Calculated properties

DFT-LDA run on Al2CuAg (P6_3mc) finished: volume = 14.7 Å^3/atom
DFT-LDA run on HfSrO3 (R-3), on the lattice of CaHfO3 finished: theoretical lowest direct bandgap = 4.724 eV; vs experiment: HfSrO3 (Pnma): band gap 6.1 eV (film, spectroscopic ellipsometry)
r2SCAN meta-GGA run on AuTi3 (I4/mmm), on the lattice of Ti3Cu finished: mean nearest-neighbour (NN) spacing = 2.718 Å, mean Au-site bond distance (CN = 12) = 2.803 Å
HSE06 hybrid DFT run on MgPbSrO2ICl (Cm) finished: mean Mg-site bond distance (CN = 2) = 1.929 Å
r2SCAN meta-GGA run on ordered Mg0.2Zn0.8O (I-4) finished: ε_s = 8.2
DFT (PBEsol) run on ScLuN2 (R3m) finished: volume = 12.1 Å^3/atom
HSE06 hybrid DFT run on AlWO4 (Cmmm) (remark: without LO-TO splitting) finished: top zone-centre optical mode = 904 cm^-1
r2SCAN+rVV10 run on MgCaSrPAs (Cmc2_1) finished: CBM effective mass = 0.36 m₀
DFT-LDA run on Nb2Mg2O7 (C2/m) finished: theoretical lowest direct bandgap = 3.220 eV
r2SCAN meta-GGA run on MgCu2SiO4 (C2/m) finished: mean Mg-site bond distance (CN = 6) = 2.029 Å
DFT (PBEsol) run on Au3Nb (P6_3/mmc) (remark: without LO-TO splitting) finished: top zone-centre optical mode = 191 cm^-1
BEEF-vdW run on PdCoV6 (Pm-3) finished: density of states within about 0.2 eV of the Fermi energy = 1.409 states/eV per atom
DFT-LDA run on Bi2Pt2Pd (R-3m), +2% biaxial strain in the (0001) plane finished: volume = 20.9 Å^3/atom
DFT (PBEsol) run on B3AlNSb3 (R3m) finished: formation energy = 0.65 eV/atom
HSE06 hybrid DFT run on CdZn2In2O6 (R3m), at 10 GPa finished: theoretical lowest direct bandgap = 2.171 eV
DFT (PBEsol) run on K2SeI4 (I4/mmm) finished: formation energy = -1.01 eV/atom
rSCAN run on Nb3HfN4 (Pmm2) finished: density of states within about 0.2 eV of the Fermi energy = 0.375 states/eV per atom
HSE06 hybrid DFT run on AgLiAt2 (P3m1) finished: theoretical bandgap energy = 2.29 eV
optB88-vdW run on Pd2Nb (Immm), -3% biaxial strain in the (100) plane, other dimensions held finished: density of states within about 0.2 eV of the Fermi energy = 0.576 states/eV per atom, ⟨v_F⟩ = 5.581 10⁵ m/s
r2SCAN0 run on BaCsSb (P4/nmm) finished: theoretical lowest direct bandgap = 2.349 eV
DFT (PBEsol) run on Sr2FeCuO6 (R-3), on the lattice of Sr2FeAuO6 finished: net magnetic moment μ = 0.39 μB/atom
optB86b-vdW run on AgRhMo6 (Pm-3) finished: density of states within about 0.2 eV of the Fermi energy = 1.168 states/eV per atom
rVV10 run on Sn3STe5 (R3) finished: volume = 31.2 Å^3/atom
DD-r2SCANH run on AlIn2Sc2N5 (R3m), at 8 GPa finished: theoretical bandgap energy = 3.16 eV